Simulation summary

According to HSE06 hybrid DFT, Ca3HfZr2N6 [C2/m] has a calculated widest gap in the density of states around EF of 1.411 eV and a calculated energy separation between the highest filled and lowest empty states of 1.411 eV.

According to PBEsol+D3(BJ), the point defect Sn_Al in InGa2AlP4 [I-4] (1/5 substitution) has a calculated widest gap in the density of states around EF of 1.378 eV and a calculated energy separation between the highest filled and lowest empty states of 0.000 eV.

According to RS-DDH, the point defect Sb_P (site 1 of 3) in AlB4P3As2 [R3m] (1/12 substitution) has a calculated widest gap in the density of states around EF of 1.077 eV and a calculated energy separation between the highest filled and lowest empty states of 1.077 eV.

At the HSE06 hybrid DFT level, the point defect Si_Ga in GaAl2B2N5 [Imm2] (1/5 substitution) (remark: doubtful: the cells may differ in a second way, such as a distortion that only some of them made, so their differences needn't come from the stated change) shows a calculated widest gap in the density of states around EF of 3.868 eV.

According to r2SCAN meta-GGA, NaLi2CrO4 [I-42m] has a calculated widest gap in the density of states around EF of 2.318 eV and a calculated energy separation between the highest filled and lowest empty states of 0.120 eV.

According to HSE06 hybrid DFT, Zn substituting for In (site 4 of 5) in In5Ga2As7 [Cm] (1 in 15) has a calculated widest gap in the density of states around EF of 0.306 eV and a calculated energy separation between the highest filled and lowest empty states of 0.000 eV.

At the HSE06 hybrid DFT level, the neutral point defect O_i in Cs2U2O7 [C2/m] (supercell of 33 atoms) shows a calculated widest gap in the density of states around EF of 3.199 eV and a calculated energy separation between the highest filled and lowest empty states of 3.199 eV.

According to HSE06 hybrid DFT, the point defect P_O (2-fold site) in alpha-UO3 [P-3m1] (1/27 substitution) has a calculated widest gap in the density of states around EF of 0.681 eV, a calculated energy separation between the highest filled and lowest empty states of 0.276 eV, a net spin magnetisation per cell of 1 μB and a max. atomic spin moment ms of 0.421 μB. In the lab, UO3 (P-3m1) shows a band gap of 2.26 eV (film, UV-vis spectroscopy).

According to HSE06 hybrid DFT, the point defect Fe_In in wolframite-type InVO4 (1/4 substitution) has a calculated widest gap in the density of states around EF of 3.097 eV, a calculated energy separation between the highest filled and lowest empty states of 3.097 eV, a net spin magnetisation per cell of 5 μB and a max. atomic spin moment ms of 4.082 μB.

At the DFT-LDA level, the point defect Br_S in NaScS2 [R-3m] (1/14 substitution) shows a calculated widest gap in the density of states around EF of 1.781 eV and a calculated energy separation between the highest filled and lowest empty states of 0.000 eV.

According to HISS, In2CrAlO6 [R3] (remark: doubtful) has a calculated widest gap in the density of states around EF of 4.917 eV.

At the mTASK level, LiGaO2 [I-42d] shows a calculated widest gap in the density of states around EF of 5.502 eV and a calculated energy separation between the highest filled and lowest empty states of 5.502 eV. Experimentally, LiGaO2 (orthorhombic, Pna21) has a band gap of 5.6 eV.

At the HSE06 hybrid DFT level, the neutral point defect Si_i in BaSi2 [P4_332] (supercell of 24 atoms) (remark: doubtful) shows a calculated widest gap in the density of states around EF of 0.343 eV and a calculated energy separation between the highest filled and lowest empty states of 0.343 eV. Experimentally, undoped BaSi2 (Pnma) has a band gap of 1.24 eV (diffuse reflectance).

According to DFT (PBEsol), Ba substituting for K in K2H6SnO6 [R-3] (1 in 8) has a calculated widest gap in the density of states around EF of 3.564 eV and a calculated energy separation between the highest filled and lowest empty states of 0.000 eV.

According to DFT (PBEsol), a neutral S vacancy (2-fold site) in Al2S3 [I41md] (40-atom cell) has a calculated widest gap in the density of states around EF of 2.812 eV and a calculated energy separation between the highest filled and lowest empty states of 2.812 eV. As measured, undoped Al2S3 (wurtzite) has a band gap of 4.1 eV (298 K).

At the HSE06 hybrid DFT level, the neutral point defect In_Ga (site 2 of 3) in InGa5P6 [P2] (supercell of 24 atoms) shows a calculated widest gap in the density of states around EF of 2.244 eV and a calculated energy separation between the highest filled and lowest empty states of 2.244 eV.

According to HSE06 hybrid DFT, Li4Sr3Ge2N6 [C2/m] has a calculated widest gap in the density of states around EF of 3.393 eV and a calculated energy separation between the highest filled and lowest empty states of 3.393 eV.

At the r2SCAN meta-GGA level, the point defect Se_Te in NaAu3TiTe4 [P-43m] (Se doping level: 6.25%) shows a calculated widest gap in the density of states around EF of 0.866 eV and a calculated energy separation between the highest filled and lowest empty states of 0.866 eV.

At the HSE06 hybrid DFT level, the neutral point defect Va_S (site 2 of 4) in CsVP2S7 [C2] (supercell of 33 atoms) shows a calculated widest gap in the density of states around EF of 2.219 eV, a calculated energy separation between the highest filled and lowest empty states of 2.219 eV, a net spin magnetisation per cell of 6 μB and a max. atomic spin moment ms of 1.841 μB.

According to HSE06+D3(BJ), the neutral point defect S_Sb (site 2 of 2) in Bi2Sb2STe5 [Cm] (supercell of 30 atoms) (remark: doubtful: the moment doesn't fit the electron count, so bands are partly filled on this k-mesh) has a calculated widest gap in the density of states around EF of 0.476 eV, a calculated energy separation between the highest filled and lowest empty states of 0.000 eV, a net spin magnetisation per cell of 0.500 μB and a max. atomic spin moment ms of 0.118 μB.

At the Hartree-Fock level, a neutral Sc-on-Al antisite in YSc4Al2N7 [C2/m] (42-atom cell) shows a calculated widest gap in the density of states around EF of 8.522 eV and a calculated energy separation between the highest filled and lowest empty states of 8.522 eV.

At the SCAN+rVV10 level, ordered PbSe0.375Te0.625 [P2/m] shows a calculated widest gap in the density of states around EF of 0.572 eV and a calculated energy separation between the highest filled and lowest empty states of 0.572 eV.

At the HSE06 hybrid DFT level, the point defect As_Si in pyrite-type SiN2 (1/8 substitution) shows a calculated widest gap in the density of states around EF of 2.360 eV, a calculated energy separation between the highest filled and lowest empty states of 0.416 eV, a net spin magnetisation per cell of 1 μB and a max. atomic spin moment ms of 0.220 μB.

According to HSEsol, MgCdZn2Te4 [Amm2] has a calculated widest gap in the density of states around EF of 1.931 eV and a calculated energy separation between the highest filled and lowest empty states of 1.931 eV.

At the DFT (PBEsol) level, the neutral point defect P_Al (site 2 of 4) in ordered AlP0.25As0.75 [Pmn2_1] (supercell of 32 atoms) shows a calculated widest gap in the density of states around EF of 0.417 eV and a calculated energy separation between the highest filled and lowest empty states of 0.000 eV.

According to HSE06 hybrid DFT, Se substituting for P in CsRbAuP [P21/m] (1 in 8) has a calculated widest gap in the density of states around EF of 1.217 eV and a calculated energy separation between the highest filled and lowest empty states of 0.000 eV.

According to TM, ordered In0.875Al0.125P [Fmm2] has a calculated widest gap in the density of states around EF of 1.070 eV and a calculated energy separation between the highest filled and lowest empty states of 1.070 eV.

According to r2SCAN+SOC, hexagonal LiO [P63/mmc] has a calculated widest gap in the density of states around EF of 2.834 eV and a calculated energy separation between the highest filled and lowest empty states of 2.834 eV. When it is measured, the optical gap is 3.0 eV (powder, 295 K, UV/Vis diffuse reflectance).

At the HSE06 hybrid DFT level, the neutral point defect V_O (6-fold site) in Ca6TiO8 [Fm-3m] (supercell of 30 atoms) shows a calculated widest gap in the density of states around EF of 3.255 eV and a calculated energy separation between the highest filled and lowest empty states of 1.499 eV.

According to AM05, P substituting for S in MgCu2SiS2Se2 [C2] (1 in 8) has a calculated widest gap in the density of states around EF of 1.157 eV and a calculated energy separation between the highest filled and lowest empty states of 0.000 eV.

At the DFT (PBEsol) level, the neutral point defect K_i in CsK3Au2Sb2 [Pm] (supercell of 32 atoms) shows a calculated widest gap in the density of states around EF of 0.760 eV and a calculated energy separation between the highest filled and lowest empty states of 0.000 eV.

According to DFT (PBEsol), the neutral point defect V_Cd (site 2 of 4) in MgCd4Hg3S8 [P3m1] (supercell of 48 atoms) (remark: doubtful) has a calculated widest gap in the density of states around EF of 0.390 eV.